Relaxed structures from a DFT study of Be on Ti's site in BaTiO3 (P4mm)

They can include metastable forms and reference structures, such as a clean host or a free molecule. Learned potentials proposed many of the starting structures, and made any amorphous part.

A periodic cell (Ba12BeO36Ti11, charge +2), relaxed in r2SCAN with forces of up to 0.57 eV/Å left:
60
Lattice="-3.972 -7.944 -4.1134 3.972 -7.944 4.1134 -7.944 3.972 4.1134" pbc="T T T"
O -2.569 -6.72 -2.222
Ti -2.079 -10.113 -2.134
Ti -6.221 -5.962 -2.088
O -2.012 -11.924 -2.006
O -3.957 -9.91 -1.973
O -5.886 -7.877 -1.957
O -1.954 -7.867 -1.969
O -8.008 -5.945 -1.999
Ba -0.039 -11.919 -0.029
Ba -0.041 -7.892 -0.02
Ba -3.964 -3.963 -0.005
Ba -0.08 -4.009 -0.035
Ba -7.982 -3.938 -0.009
O -5.983 -9.917 0.135
O -1.991 -9.909 0.093
Ba -4.032 -7.963 0.083
O -5.936 -5.958 0.068
O -9.972 -5.944 0.133
O -5.944 -1.983 0.086
O -2.004 -1.98 0.138
O -1.956 -13.906 0.186
O -2.038 -5.98 0.249
Be -9.441 -1.461 1.647
Ti -6.03 -1.961 1.924
Ti -6.054 -9.974 1.975
Ti -2.016 -9.89 1.977
Ti -6.024 -5.92 1.971
Ti -2.034 -5.903 2.02
Ti -2.045 -1.974 1.983
O -7.935 -1.881 2.003
O -1.904 -11.992 2.144
O -5.99 -11.899 2.144
O -7.966 -9.923 2.117
O -3.95 -9.946 2.105
O 0.004 -9.936 2.096
O -1.981 -7.981 2.128
O -5.975 -7.923 2.11
O 1.958 -7.938 2.099
O -7.975 -5.911 2.09
O -4.009 -5.924 2.13
O -5.981 -3.938 2.086
O -1.991 -3.932 2.148
O -3.953 -1.947 2.102
O -5.958 0.031 2.118
O 0.004 -5.949 2.156
Ba 3.878 -7.997 4.048
Ba -3.938 -7.868 3.991
Ba -0.04 -7.958 4.081
Ba -0.056 -3.958 4.119
Ba -4.028 -3.943 4.084
Ba -4.028 -0.03 4.116
O -5.923 -9.808 4.194
O -6.001 -5.934 4.182
O -6.005 -1.984 4.236
O -2.019 -5.938 4.254
Ti -6.041 -6.011 6.02
O -5.965 -7.941 6.147
Ti -2.127 -5.982 6.093
Ti -6.033 -2.068 6.077
O -4.008 -5.955 6.21

A periodic cell (Ba12BeO36Ti11, charge +2), relaxed in HSE06 with forces of up to 0.14 eV/Å left:
60
Lattice="-3.972 -7.944 -4.1134 3.972 -7.944 4.1134 -7.944 3.972 4.1134" pbc="T T T"
O -2.443 -5.424 -2.499
Ti -6.162 -5.96 -2.219
O -3.914 -9.895 -2.059
O -5.889 -7.832 -2.065
O -3.759 -5.801 -2.103
O -2.07 -4.138 -2.007
Ba -3.963 -7.927 -0.113
O -5.957 -9.92 -0.01
O -1.849 -6.114 0.036
Ba -7.956 -3.981 -0.037
Ba -4.006 -3.974 -0.033
O -1.967 -1.99 0.036
O -2.008 -13.86 0.087
O -5.94 -5.957 0.071
O -9.917 -5.928 0.095
O -5.988 -1.992 0.139
O -2.004 -9.942 0.153
Ti -5.991 -9.923 1.755
Ti -2.057 -9.992 1.941
Ti -2.006 -6.07 1.87
Ti -6.005 -5.974 1.883
Ti -9.991 -5.893 1.893
Ti -2.044 -2.055 1.867
Ti -6.029 -2.014 1.932
O -3.874 -5.973 2.018
O -1.951 -3.931 2.01
O -3.911 -1.963 2.047
O -3.977 -13.888 2.058
O -5.966 -11.862 2.126
O -2.002 -11.899 2.113
O -7.856 -9.911 2.148
O -4.002 -9.927 2.142
O 0.021 -9.92 2.106
O -5.911 -7.984 2.111
O 2.01 -7.968 2.094
O -9.909 -7.943 2.071
O -1.969 -7.928 2.121
O -7.858 -5.99 2.066
O 0.051 -5.959 2.092
O -9.808 -4.006 2.127
O -5.891 -4.001 2.086
O -5.973 0.009 2.094
O -7.895 -2.103 2.153
Be -9.411 -2.505 2.542
Ba -7.996 -7.879 4.025
Ba -3.984 -3.988 4.005
Ba -0.042 -3.977 4.003
Ba -4.009 0.009 4.026
Ba -3.99 -7.919 4.059
Ba -0.061 -7.949 4.07
Ba 3.938 -7.907 4.082
Ba -7.843 -4.084 4.14
Ba -7.954 -0.031 4.05
O -5.923 -5.973 4.265
O -2.028 -5.945 4.25
O -5.91 -1.991 4.253
Ti -2.111 -5.966 6.048
Ti -6.014 -5.792 6.079
Ti -6 -1.88 6.053
O -3.985 -5.996 6.231

A periodic cell (Ba12BeO36Ti11, charge +1, net moment 1 μB), relaxed in HSE06 with forces of up to 0.16 eV/Å left:
60
Lattice="-3.972 -7.944 -4.1134 3.972 -7.944 4.1134 -7.944 3.972 4.1134" pbc="T T T"
Ti -2.085 -10.133 -2.136
Ti -6.232 -5.956 -2.092
O -2.008 -11.921 -1.991
O -2.614 -6.718 -2.003
O -7.996 -5.935 -1.994
O -3.934 -9.904 -1.948
O -5.88 -7.859 -1.934
Ba -0.109 -4.025 -0.07
Ba -0.046 -7.903 -0.033
Ba -3.964 -3.955 0.009
Ba -8.001 -3.93 -0.028
O -1.955 -9.923 0.104
Ba -4.046 -7.998 0.083
O -5.933 -5.911 0.067
O -5.923 -1.977 0.099
O -1.938 -13.913 0.217
O -5.969 -9.907 0.182
O -9.983 -5.955 0.168
O -1.987 -1.993 0.189
O -1.998 -5.928 0.306
Be -9.507 -1.514 1.491
Ti -2.027 -9.913 1.937
Ti -6.043 -5.97 1.918
Ti -6.075 -1.991 1.888
O -7.955 -1.87 1.932
Ti 1.881 -6.054 1.961
Ti -2.049 -5.923 2.027
Ti -2.06 -1.993 2.003
O -1.864 -11.997 2.134
O -6.003 -11.894 2.15
Ti -6.086 -10.007 2.065
O -3.876 -9.965 2.071
O -7.963 -9.915 2.126
O 0.045 -9.933 2.106
O -1.968 -7.981 2.129
O 1.972 -7.921 2.116
O -5.977 -7.823 2.051
O -7.973 -5.889 2.083
O -4 -5.903 2.132
O -9.887 -3.865 2.092
O -5.993 -3.879 2.092
O -3.932 -1.937 2.126
O -5.968 0.04 2.128
O 0.015 -5.955 2.198
O -1.979 -3.928 2.187
Ba -3.959 -7.883 3.942
O -5.876 -9.779 4.034
Ba -7.963 -7.951 4.059
Ba -0.029 -7.975 4.082
Ba 3.877 -8 4.073
Ba -0.076 -3.951 4.125
Ba -4.033 -3.934 4.07
Ba -4.02 -0.054 4.107
O -6 -5.909 4.203
O -2.028 -5.948 4.287
O -6.036 -1.983 4.271
Ti -6.044 -6.038 5.986
O -5.975 -7.955 6.077
Ti -2.141 -6.014 6.085
O -4 -5.959 6.227

A periodic cell (Ba12BeO36Ti11), relaxed in HSE06 with forces of up to 0.16 eV/Å left:
60
Lattice="-3.972 -7.944 -4.1134 3.972 -7.944 4.1134 -7.944 3.972 4.1134" pbc="T T T"
Ti -6.229 -5.948 -2.084
O -1.999 -11.89 -1.995
O -3.93 -9.912 -1.975
O -2.745 -6.727 -2.035
O -7.993 -5.93 -1.995
O -5.905 -7.856 -1.937
Ba -0.093 -7.888 -0.079
Ba -0.101 -4.018 -0.064
Ba -3.969 -7.952 0.017
Ba -3.95 -3.975 0.004
Ba -8.033 -3.929 -0.002
Ba -0.033 -0.002 0.02
O -1.95 -9.939 0.139
O -5.921 -5.908 0.058
O -5.932 -1.986 0.101
O -1.934 -13.903 0.227
O -5.953 -9.895 0.154
O -1.984 -1.998 0.204
O -1.949 -5.893 0.354
Be -9.617 -1.621 1.516
Ti -10.025 -6.085 1.918
Ti -6.019 -5.972 1.907
Ti -6.09 -1.994 1.893
O -7.967 -1.894 1.938
Ti -2.021 -9.914 1.955
O -5.971 -7.822 2.044
Ti 1.89 -6.041 1.97
Ti -2.055 -1.984 2.028
O -1.857 -11.999 2.149
O -5.998 -11.897 2.136
Ti -6.058 -9.986 2.059
O -3.873 -9.973 2.069
O -7.95 -9.899 2.108
O 0.049 -9.93 2.132
O -1.97 -7.975 2.143
O 1.985 -7.91 2.128
O -7.954 -5.899 2.058
O -4 -5.896 2.149
Ti -2.033 -5.917 2.063
O -9.9 -3.971 2.068
O -5.99 -3.887 2.099
O -3.929 -1.943 2.129
O -5.97 0.026 2.109
O 0.029 -5.943 2.231
O -1.982 -3.919 2.211
O -5.854 -9.768 3.976
Ba -3.984 -7.904 3.974
Ba -0.021 -7.977 4.083
Ba -7.984 -7.945 4.05
Ba -4.036 -3.929 4.09
Ba -0.056 -3.93 4.114
Ba -4.016 -0.057 4.113
O -6.012 -5.913 4.211
O -6.009 1.936 4.207
O -2.024 -5.948 4.285
O -6.044 -1.98 4.275
Ti -6.05 -6.041 5.996
O -5.998 -7.968 6.072
Ti -2.15 -6.01 6.088
O -4.002 -5.968 6.221

A periodic cell (Ba12BeO36Ti11, charge -2), relaxed in HSE06 with forces of up to 0.19 eV/Å left:
60
Lattice="-3.972 -7.944 -4.1134 3.972 -7.944 4.1134 -7.944 3.972 4.1134" pbc="T T T"
Ti -5.922 -5.972 -2.182
O -2.058 -7.951 -2.109
O -3.966 -6.031 -2.098
O -1.962 -11.88 -1.982
O -3.939 -9.943 -1.994
O -5.943 -7.928 -1.979
O -7.917 -5.934 -1.979
Ba -3.908 -4.024 -0.113
Ba -3.959 -11.886 0
Ba -7.922 -7.936 -0.009
Ba -3.962 -7.93 -0.03
Ba -7.968 -3.935 -0.006
O -1.997 -13.894 0.132
O -9.949 -5.992 0.103
O -5.864 -2.001 0.096
O -5.921 -9.911 0.195
O -1.986 -9.887 0.16
O -5.905 -5.958 0.159
O -1.987 -1.969 0.166
O -1.995 -5.96 0.294
Be -10.442 -2.504 1.519
Ti -9.988 -5.951 1.906
Ti -5.955 -2.008 1.929
Ti -5.996 -9.946 2.046
Ti -1.985 -9.901 1.982
Ti -2.031 -5.969 2.037
Ti -5.966 -5.942 1.982
Ti -2.018 -2.004 1.978
O -5.931 -11.917 2.107
O -1.931 -11.924 2.117
O 1.986 -11.675 2.105
O -7.927 -9.913 2.101
O -0.007 -9.855 2.092
O 1.99 -7.852 2.118
O -7.923 -5.916 2.09
O 0.036 -5.928 2.138
O -5.871 -3.98 2.107
O -7.704 -1.979 2.107
O -5.883 0.037 2.099
O -3.934 -9.93 2.161
O -5.943 -7.926 2.159
O -1.986 -7.946 2.181
O -3.958 -5.97 2.19
O -1.97 -3.946 2.174
O -3.875 -1.972 2.168
Ba -8.013 -3.903 3.99
Ba -8.016 -0.056 3.988
Ba -7.92 -7.964 4.098
Ba 0.006 -7.941 4.085
Ba -3.969 -3.955 4.104
O -6.045 -10.018 4.178
Ba -4.06 -8.031 4.172
O -5.984 -5.886 4.184
O -5.939 -1.952 4.248
O -1.947 -5.953 4.254
Ti -6.002 -5.957 6.009
Ti -1.971 -5.98 6.061
Ti -6.003 -1.973 6.052
O -3.933 -5.917 6.187
Ba -4.048 -4.041 8.083

A periodic cell (Ba12BeO36Ti11, charge -1, net moment 1 μB), relaxed in HSE06 with forces of up to 0.12 eV/Å left:
60
Lattice="-3.972 -7.944 -4.1134 3.972 -7.944 4.1134 -7.944 3.972 4.1134" pbc="T T T"
Ti -5.854 -5.969 -2.182
O -2.064 -7.942 -2.124
O -3.924 -5.98 -2.102
O -1.96 -11.903 -1.988
O -3.929 -9.944 -1.987
O -5.918 -7.899 -1.964
O -7.944 -5.931 -1.993
Ba -3.905 -4.002 -0.071
Ba -3.965 -11.881 0
Ba -7.908 -7.934 -0.011
Ba -3.962 -7.932 -0.013
Ba -7.961 -3.93 -0.01
O -1.977 -13.899 0.138
O -9.964 -5.997 0.096
O -5.903 -5.951 0.146
O -5.861 -1.993 0.091
O -5.924 -9.918 0.211
O -1.978 -9.898 0.155
O -2.005 -1.96 0.209
O -2.002 -5.946 0.305
Be -10.421 -2.497 1.498
Ti -9.988 -5.921 1.899
Ti -5.963 -1.999 1.925
Ti -2.027 -9.917 1.976
Ti -2.034 -5.974 2.046
Ti -5.971 -5.924 1.965
Ti -2.02 -2.005 1.998
O -1.937 -11.933 2.12
O -7.937 -9.92 2.106
Ti -6.033 -9.935 2.056
O 0.027 -9.938 2.095
O 1.985 -7.893 2.111
O -7.938 -5.914 2.067
O -5.865 -3.978 2.085
O -7.711 -1.986 2.101
O -5.891 0.035 2.11
O -3.925 -9.953 2.151
O -1.96 -7.964 2.17
O -5.957 -7.937 2.154
O -3.962 -5.984 2.193
O 0.042 -5.938 2.153
O -1.969 -3.952 2.185
O -3.878 -1.963 2.19
Ba -8.051 -3.87 3.968
Ba -4.039 -8.019 4.144
Ba -7.937 -7.934 4.067
Ba 0.012 -7.949 4.095
Ba -3.953 -3.946 4.086
Ba -7.995 -0.052 4.055
O -6.04 -10.009 4.164
O -6.034 -5.846 4.153
O -1.965 -5.973 4.268
O -5.944 -1.961 4.262
Ti -6.065 -5.804 5.95
Ti -1.864 -5.994 6.074
Ti -6.012 -1.919 6.055
O -5.764 -7.675 6.215
O -4.092 -6.026 6.191
O -2.035 -4.024 6.23
Ba -4.057 -4.063 8.091

A periodic cell (Ba12BeO36Ti11, charge +2), relaxed in DD-RSH-CAM with forces of up to 0.20 eV/Å left:
60
Lattice="-3.972 -7.944 -4.1134 3.972 -7.944 4.1134 -7.944 3.972 4.1134" pbc="T T T"
O -2.425 -5.431 -2.479
Ti -6.18 -5.954 -2.223
O -3.908 -9.888 -2.065
O -5.895 -7.812 -2.064
O -3.739 -5.793 -2.111
O -2.067 -4.152 -2.004
Ba -3.966 -7.927 -0.128
O -1.844 -6.128 0.04
Ba -7.966 -3.976 -0.045
Ba -4.003 -3.975 -0.043
O -2.005 -13.846 0.093
O -5.953 -5.955 0.068
O -9.918 -5.922 0.099
O -6.002 -1.995 0.146
O -1.963 -1.981 0.052
O -2.003 -9.95 0.159
Ti -5.989 -9.925 1.736
Ti -2.059 -9.989 1.935
Ti -2.006 -6.083 1.856
Ti -6.009 -5.976 1.87
Ti -9.99 -5.899 1.887
Ti -2.047 -2.06 1.876
Ti -6.028 -2.021 1.93
O -3.873 -5.98 2.006
O -1.954 -3.925 2.003
O -3.91 -1.965 2.044
O -3.989 -13.883 2.062
O -5.963 -11.854 2.116
O -2.003 -11.895 2.111
O -7.846 -9.899 2.14
O -4 -9.926 2.129
O 0.026 -9.925 2.113
O -5.91 -7.984 2.094
O 2.014 -7.955 2.107
O -9.91 -7.94 2.07
O -1.973 -7.93 2.123
O -7.851 -5.993 2.06
O 0.048 -5.954 2.091
O -9.799 -4.018 2.133
O -5.899 -4.009 2.078
O -5.988 0.006 2.093
O -7.886 -2.12 2.161
Be -9.4 -2.518 2.544
Ba -7.987 -7.878 4.031
Ba -3.99 -3.99 3.998
Ba -0.039 -3.975 3.999
Ba -7.969 -0.028 4.043
Ba -4.017 0.003 4.021
Ba -0.061 -7.95 4.076
Ba -3.997 -7.917 4.054
Ba 3.941 -7.894 4.086
Ba -7.844 -4.097 4.141
O -1.985 -1.976 4.096
O -5.919 -5.98 4.302
O -2.033 -5.947 4.265
O -5.915 -1.987 4.264
Ti -2.109 -5.965 6.05
Ti -6.005 -5.781 6.108
Ti -6.005 -1.877 6.053
O -3.978 -5.986 6.241

A periodic cell (Ba12BeO36Ti11, charge +1, net moment 1 μB), relaxed in DD-RSH-CAM with forces of up to 0.12 eV/Å left:
60
Lattice="-3.972 -7.944 -4.1134 3.972 -7.944 4.1134 -7.944 3.972 4.1134" pbc="T T T"
Ti -2.08 -10.143 -2.138
Ti -6.246 -5.956 -2.088
O -2.009 -11.928 -1.986
O -2.588 -6.722 -2.002
O -8.013 -5.933 -1.99
O -3.928 -9.903 -1.942
O -5.891 -7.858 -1.929
Ba -0.111 -4.022 -0.075
Ba -0.057 -7.907 -0.034
Ba -3.965 -3.962 0.002
Ba -8.001 -3.931 -0.03
O -1.952 -9.931 0.112
Ba -4.048 -7.997 0.08
O -5.95 -5.907 0.073
O -5.912 -1.977 0.095
O -1.943 -13.923 0.235
O -5.975 -9.91 0.197
O -9.992 -5.962 0.179
O -1.982 -1.995 0.218
O -1.993 -5.921 0.325
Be -9.495 -1.507 1.471
Ti -2.023 -9.909 1.937
Ti -6.041 -5.969 1.917
Ti -6.074 -1.986 1.873
O -7.948 -1.865 1.914
Ti 1.883 -6.053 1.962
Ti -2.039 -5.916 2.031
Ti -2.059 -2.001 2.019
O -1.881 -12.001 2.142
Ti -6.086 -10.01 2.072
O -3.861 -9.964 2.073
O -7.957 -9.918 2.131
O 0.055 -9.945 2.099
O -1.964 -7.978 2.128
O 1.971 -7.924 2.112
O -5.984 -7.812 2.051
O -7.974 -5.895 2.086
O -3.992 -5.901 2.125
O -9.88 -3.862 2.083
O -6.003 -3.87 2.08
O -3.933 -1.94 2.124
O -5.973 0.042 2.118
O -6.004 -11.891 2.154
O 0.022 -5.957 2.201
O -1.981 -3.927 2.196
Ba -3.959 -7.878 3.928
O -5.872 -9.775 4.024
Ba -7.976 -7.958 4.065
Ba -0.016 -7.978 4.075
Ba 3.865 -8.004 4.067
Ba -4.038 -3.933 4.064
Ba -0.073 -3.948 4.131
Ba -4.022 -0.056 4.109
O -6.003 -5.901 4.199
O -2.029 -5.946 4.287
O -6.04 -1.981 4.285
Ti -6.04 -6.034 5.971
O -5.96 -7.947 6.059
Ti -2.145 -6.016 6.076
O -4.006 -5.955 6.223

A periodic cell (Ba12BeO36Ti11), relaxed in DD-RSH-CAM with forces of up to 0.12 eV/Å left:
60
Lattice="-3.972 -7.944 -4.1134 3.972 -7.944 4.1134 -7.944 3.972 4.1134" pbc="T T T"
Ti -6.24 -5.948 -2.075
O -2.004 -11.893 -1.996
O -3.932 -9.91 -1.969
O -2.698 -6.75 -2.042
O -8.002 -5.931 -1.989
O -5.907 -7.854 -1.924
Ba -0.106 -7.888 -0.093
Ba -0.118 -4.023 -0.076
Ba -4.02 -11.869 0.009
Ba -3.954 -7.957 0.016
Ba -3.942 -3.97 0.005
Ba -8.034 -3.927 -0.009
Ba -0.042 -0.001 0.017
O -5.924 -5.909 0.064
O -5.918 -1.984 0.096
O -1.936 -13.903 0.246
O -5.954 -9.896 0.165
O -1.943 -9.944 0.158
O -1.983 -1.996 0.226
O -1.959 -5.893 0.381
Be -9.608 -1.622 1.497
Ti -10.029 -6.091 1.915
Ti -6.026 -5.973 1.905
Ti -6.09 -1.99 1.876
O -7.955 -1.893 1.92
Ti -2.023 -9.909 1.962
O -5.97 -7.815 2.034
Ti 1.884 -6.037 1.966
O -7.958 -5.908 2.05
Ti -2.061 -1.992 2.034
O -6.007 -11.892 2.134
Ti -6.063 -9.987 2.061
O -3.868 -9.968 2.071
O -7.951 -9.899 2.106
O 0.057 -9.936 2.129
O 1.979 -7.904 2.121
O -4.004 -5.896 2.141
Ti -2.034 -5.915 2.082
O -9.878 -3.995 2.059
O -5.995 -3.88 2.085
O -3.935 -1.943 2.132
O -5.977 0.027 2.104
O -1.866 -12.003 2.156
O -1.965 -7.975 2.151
O 0.029 -5.945 2.234
O -1.983 -3.919 2.226
O -5.853 -9.765 3.968
Ba -7.981 -7.941 4.043
Ba -3.985 -7.899 3.964
Ba -0.005 -7.976 4.086
Ba -4.043 -3.929 4.082
Ba -4.02 -0.057 4.112
O -6.014 -5.902 4.209
O -6.024 1.928 4.218
O -2.026 -5.944 4.296
O -6.05 -1.98 4.284
Ti -6.043 -6.036 5.981
O -5.987 -7.958 6.056
Ti -2.146 -6.011 6.092
O -4.001 -5.964 6.215

A periodic cell (Ba12BeO36Ti11, charge -2), relaxed in DD-RSH-CAM with forces of up to 0.27 eV/Å left:
60
Lattice="-3.972 -7.944 -4.1134 3.972 -7.944 4.1134 -7.944 3.972 4.1134" pbc="T T T"
Ti -5.928 -5.974 -2.185
O -2.072 -7.962 -2.13
O -3.975 -6.048 -2.115
O -1.956 -11.881 -1.983
O -3.939 -9.943 -1.997
O -5.944 -7.929 -1.983
O -7.916 -5.933 -1.983
Ba -3.9 -4.033 -0.12
Ba -3.962 -11.879 0
Ba -7.914 -7.93 -0.017
Ba -3.963 -7.93 -0.024
Ba -7.96 -3.944 -0.011
O -1.995 -13.895 0.139
O -9.952 -5.995 0.103
O -5.855 -2.005 0.097
O -5.921 -9.906 0.206
O -1.991 -9.883 0.177
O -5.901 -5.963 0.174
O -1.987 -1.97 0.179
O -1.998 -5.961 0.322
Be -10.464 -2.527 1.493
Ti -9.993 -5.959 1.895
Ti -5.925 -2.012 1.921
Ti -5.997 -9.948 2.043
Ti -1.986 -9.897 1.987
Ti -5.964 -5.942 1.986
Ti -2.01 -2.005 1.975
O -5.937 -11.918 2.111
O -1.927 -11.926 2.115
O 1.984 -11.645 2.098
O -7.927 -9.914 2.104
O -0.007 -9.849 2.089
O 1.996 -7.848 2.113
Ti -2.034 -5.969 2.056
O -7.926 -5.913 2.09
O 0.04 -5.926 2.143
O -5.871 -3.98 2.107
O -7.669 -1.982 2.102
O -5.882 0.041 2.093
O -3.932 -9.933 2.174
O -5.952 -7.929 2.169
O -1.988 -7.947 2.192
O -3.959 -5.971 2.199
O -1.969 -3.942 2.175
O -3.867 -1.969 2.17
Ba -8.027 -3.89 3.99
Ba -8.022 -0.063 3.982
Ba -7.926 -7.958 4.104
Ba 0.006 -7.936 4.084
Ba -3.956 -3.95 4.095
O -6.059 -10.035 4.168
Ba -4.063 -8.032 4.178
O -5.99 -5.877 4.178
O -1.944 -5.95 4.261
O -5.932 -1.95 4.262
Ti -6.014 -5.934 5.992
Ti -1.971 -5.98 6.058
Ti -6.008 -1.968 6.053
O -3.93 -5.914 6.179
Ba -4.06 -4.054 8.075

A periodic cell (Ba12BeO36Ti11, charge -1, net moment 1 μB), relaxed in DD-RSH-CAM with forces of up to 0.16 eV/Å left:
60
Lattice="-3.972 -7.944 -4.1134 3.972 -7.944 4.1134 -7.944 3.972 4.1134" pbc="T T T"
Ti -5.865 -5.97 -2.19
O -2.08 -7.964 -2.149
O -3.943 -6.003 -2.124
O -1.96 -11.907 -1.991
O -3.927 -9.948 -1.986
O -5.927 -7.9 -1.971
O -7.955 -5.932 -1.995
Ba -3.916 -4.009 -0.053
Ba -3.964 -11.876 0.007
Ba -7.899 -7.931 -0.013
Ba -3.965 -7.926 -0.016
Ba -7.956 -3.93 -0.009
O -1.982 -13.902 0.139
O -9.967 -6.001 0.096
O -5.848 -1.994 0.097
O -5.919 -9.912 0.221
O -1.977 -9.891 0.177
O -5.899 -5.955 0.166
O -2.003 -1.97 0.22
O -2.002 -5.944 0.329
Be -10.456 -2.533 1.463
Ti -9.993 -5.933 1.888
Ti -5.935 -1.994 1.925
Ti -2.01 -9.917 1.988
Ti -5.969 -5.923 1.974
Ti -2.012 -2.007 1.997
O -1.932 -11.936 2.121
O -7.936 -9.925 2.105
Ti -6.032 -9.932 2.056
O 0.05 -9.94 2.094
O 1.975 -7.889 2.101
Ti -2.032 -5.971 2.061
O -7.941 -5.909 2.069
O -5.862 -3.979 2.087
O -7.671 -1.976 2.099
O -5.88 0.04 2.109
O -3.907 -9.945 2.162
O -1.958 -7.964 2.177
O -5.959 -7.936 2.166
O -3.962 -5.979 2.199
O 0.05 -5.927 2.154
O -1.967 -3.947 2.197
O -3.869 -1.961 2.19
Ba -8.058 -3.85 3.954
Ba -7.997 -0.054 4.047
O -6.057 -10.034 4.147
Ba -4.03 -8.015 4.149
Ba -7.945 -7.933 4.061
Ba 0.007 -7.944 4.093
Ba -3.94 -3.94 4.085
O -6.031 -5.841 4.15
O -1.961 -5.963 4.271
O -5.939 -1.952 4.275
Ti -6.038 -5.775 5.935
Ti -1.882 -5.99 6.069
Ti -6.014 -1.915 6.055
O -5.84 -7.696 6.208
O -4.106 -6.024 6.183
O -2.02 -4.012 6.229
Ba -4.063 -4.08 8.074
